Ge5SnSiC5 (#6) by r²SCAN → calculated energy band gap 0.00 eV
GaAl2B2N5 (#160) by GGA-PBE → transverse acoustic velocity v_T in polycrystalline form 5.082 km s⁻¹, Debye temperature (elastic) 812.7 K
Sn4SSe2Te (#6) by rev-vdW-DF2 → volume per atom 28.1 A^3/atom
Ag2PbGeO4 (#40) by GGA-PBEsol → volume per atom 14.8 A^3/atom
Co7Sn4 (P-6m2) by PET-OMat-S (machine-learned potential) → incompressibility 130 GPa
ZrWCB (#160), applied [0001]–[1-100] shear of +0.75% by GGA-PBE → calculated energy band gap 0.00 eV
Cu6InBi (Pmm2) by PET-OMat-S (machine-learned potential) → volume per atom 15.3 A^3/atom
BiTeBr (P63mc), on the lattice of BiTeCl by HSEsol → calculated energy band gap 1.44 eV [experimental value: unstrained BiTeBr (P3m1): optical gap 0.55 eV (E parallel to c)]
NaAu7O4 (#12) by GGA-PBEsol → orientationally averaged effective hole mass (harmonic average) 0.341 m₀
Cu2InAlO4 (#164), (10-10) in-plane biaxial strain of +3% by GGA-PBEsol → lattice parameter c 11.87 angstrom, ρ 5.724 g/cm^3, average nearest-neighbor distance 1.922 angstrom, minimum first-shell coordination distance d_min of Cu 1.879 angstrom, d_max from Cu to its first coordination shell 1.890 angstrom
ordered Sn0.5Ge0.5O2 (#31), (001) in-plane biaxial strain of -1.6% by GGA-PBE → unit-cell edge length a 3.043 angstrom, unit-cell parameter b 9.190 angstrom, lattice parameter c 4.723 angstrom, ρ 6.419 g/cm^3, average nearest-neighbor distance 1.958 angstrom, minimum first-shell coordination distance d_min of Sn 2.032 angstrom
AgCu2Al2 (#160) by DFT-LDA → near-Fermi-level density of states (DOS, window half-width ≈ 0.2 eV) 0.297 states/eV per atom
hexagonal lanthanum(III) bromide by GGA-PBEsol → volume per atom 30.2 A^3/atom [experimental value: volume 30.98 Å³/atom (diffraction)]
CrFeCo4Ge2 (#166), (0001) in-plane biaxial strain of -1% by PET-OMat-S (machine-learned potential) → volume per atom 11.7 A^3/atom
GaAl2As2P (#8), uniaxially strained by +3.6% along [100] by GFN1-xTB (tight binding) → volume per atom 22.5 A^3/atom
Y2CoAl8 (#123), at 5 GPa by WC → near-Fermi-level density of states (DOS, window half-width ≈ 0.4 eV) 0.311 states/eV per atom
fluoroperovskite cesium calcium fluoride, (001) in-plane biaxial strain of +3% by PET-OMAD-S+D3(BJ) (machine-learned potential) → volume per atom 18.5 A^3/atom
SnO2 (stannic oxide) (#152) by GGA-PBE → ρ 4.520 g/cm^3, average nearest-neighbor distance 1.968 angstrom, unit-cell edge length a 5.482 angstrom, lattice parameter c 6.383 angstrom, shortest interatomic distance involving Sn 1.968 angstrom [experimental value: SnO2 (tetragonal, hexagonal or orthorhombic): density 6.95 g/cm³]
LaRhSi3 (#107) by WC → calculated energy band gap 0.00 eV [experimental value: band gap 0 eV (a metal, no gap)]
RuNi2Cd (#225) by SevenNet-l3i5 (machine-learned potential) (remark: without LO-TO splitting) → highest Γ-point phonon frequency 196 1/cm
ordered Ga0.75Al0.25N (#8) by mBJ → calculated energy band gap 3.37 eV [experimental value: Ga0.75Al0.25N (alloy, amorphous): optical gap 4.1 eV (film, from transmission cutoff near 300 nm, UV-visible transmission)]
FeCo3B4 (#8) by MACE-MPA-0 (machine-learned potential) (remark: without LO-TO splitting) → highest Γ-point phonon frequency 703 1/cm
SnCO4 (#82) by r²SCAN → volume per atom 12.3 A^3/atom
LaBiAl2O6 (#132), at 16 GPa by GGA-PBEsol → unit-cell edge length a 5.186 angstrom, lattice parameter c 7.444 angstrom, ρ 8.258 g/cm^3, average nearest-neighbor distance 1.971 angstrom, minimum first-shell coordination distance d_min of La 2.443 angstrom, d_max from La to its first coordination shell 2.795 angstrom
InS (indium monosulfide) (#160) by PBE+D3(BJ) → calculated E_g^dir 0.753 eV [experimental value: InS (orthorhombic, Pnnm): smallest direct gap 2.58 eV (single crystal, 10 K, optical absorption)]
RuIr5 (C2/m), -1.2% uniaxial strain along [001] by r²SCAN → unit-cell edge length a 4.692 angstrom, unit-cell parameter b 8.162 angstrom, lattice parameter c 4.637 angstrom, ρ 21.02 g/cm^3, average nearest-neighbor distance 2.684 angstrom, minimum first-shell coordination distance d_min of Ru 2.682 angstrom
NbSbBr (#156), (0001) in-plane biaxial strain of -1% by PBE+D3(BJ) → volume per atom 22.7 A^3/atom
KBiZr2O6 (#123) by r²SCAN (remark: doubtful: it includes the strain energy of another functional's geometry) → enthalpy of formation -2.79 eV atom⁻¹
In3Al2As2Sb3 (Imm2), -3% uniaxial strain along [001], other dimensions held by GGA-PBE (remark: doubtful: the gap is so narrow that the bands may be crossed or inverted) → calculated E_g^dir 0.122 eV
LaAlTe3 (I-4m2) by GGA-PBE → enthalpy of formation -0.89 eV atom⁻¹
α-tungsten diphosphide, (001) in-plane biaxial strain of -1% by GGA-PBE → unit-cell edge length a 8.441 angstrom, unit-cell parameter b 3.158 angstrom, lattice parameter c 7.535 angstrom, ρ 9.287 g/cm^3, average nearest-neighbor distance 2.386 angstrom, minimum first-shell coordination distance d_min of P 2.185 angstrom [experimental value: WP2 (alpha, monoclinic OsGe2-type, C2/m): a = 8.49, b = 3.162, c = 7.456 Å (single crystal, single-crystal X-ray diffraction, on the paper's own axes); unstrained WP2 (α, C2/m): density 9.3 g/cm³]
Sn2WMoSe8 (#44) by r²SCAN (remark: doubtful: it includes the strain energy of another functional's geometry) → enthalpy of formation -0.29 eV atom⁻¹